r²SCANh predicts that Bi1 Eu1 O9 W2 (space group Pnma) has a lattice parameter a of 32.281 Å, a lattice constant b of 5.648 Å and a unit cell dimension c of 3.992 Å. As measured, Bi1 Eu1 O9 W2 (Pnma) has a = 32.295, b = 5.652, c = 3.985 Å (293 K, diffraction, on the paper's own axes).

r²SCAN+D3 gives Na1 P2 S6 Sm1 (space group P2_1/c) a lattice parameter a of 11.512 Å, a lattice constant b of 7.295 Å, a unit cell dimension c of 11.025 Å and a ∠(a, c) of 111.44 deg.